First-principles data

ε-indium monoselenide (P-6m2, No. 187), silver on the indium site (site 1 of 2), 1 in 16 by r²SCAN+D3(BJ) → computed largest gap near EF 0.375 eV, computed occupied-unoccupied gap 0.134 eV [measured: undoped InSe (P-6m2): band gap 1.31 eV (4 K, near-band-edge photoluminescence peak)]
B4 magnesium selenide by sX-LDA → computed largest gap near EF 3.123 eV, computed occupied-unoccupied gap 3.123 eV [measured: MgSe (zinc blende, F-43m): band gap 4.05 eV (300 K)]
Nb1 O10 Ta3 (P1, No. 1), neutral vacancy on the tantalum sublattice (site 1 of 3), 28-atom cell by DFT-HSE06 → computed largest gap near EF 3.539 eV, computed occupied-unoccupied gap 3.539 eV, total spin magnetic moment of the cell 1 μ_B, highest spin magnetic moment among all atomic sites 0.441 μ_B
At1 O6 Rh1 Sr1 (P312, No. 149), neutral hydrogen in an interstitial position, 27-atom cell by DFT-HSE06 (remark: doubtful) → computed largest gap near EF 1.254 eV